* RbCdI₃ (P6₃mc): LDA volume 38.9 Å³ per atom
* zeta phase FeZn₁₃, biaxially strained by +0.5% in the (001) plane: PBEsol volume 13.8 Å³ per atom [experiment: unstrained FeZn13 (C2/m): volume = 14.66 Å³/atom (293 K, diffraction)]
* Zn5SeTe4 (R3m): LDA volume 25.9 Å³ per atom
* CdZnGeO₄ (Imma): PBEsol volume 11.5 Å³ per atom
* LiHgB2 (P-6m2), at 6 GPa: RPBE+D3 volume 12.6 Å³ per atom
* ordered Ge₀.₂₅Si₀.₇₅O₂ (C2/m), at a pressure of 2 GPa: rigid-ion Morse (force field) volume 8.6 Å³ per atom
* LaBiO₃ (R3c), -1% [0001] uniaxial strain: PBEsol volume 16.5 Å³ per atom
* Lu2Ni2In (P4/mbm): SevenNet-0 (machine-learned potential) volume 19.0 Å³ per atom
* K₂NaAsCl₆ (Fm-3m), at a pressure of 2 GPa: r2SCAN+D3(BJ) volume 25.0 Å³ per atom
* Ti₃NbSi₈ (Amm2): BLYP volume 15.6 Å³ per atom
* rock-salt BP: WC volume 10.0 Å³ per atom [experiment: BP (F-43m): volume = 11.77 Å³/atom (diffraction)]
* La₂RuAlO₆ (P4/mmm): LDA volume 11.1 Å³ per atom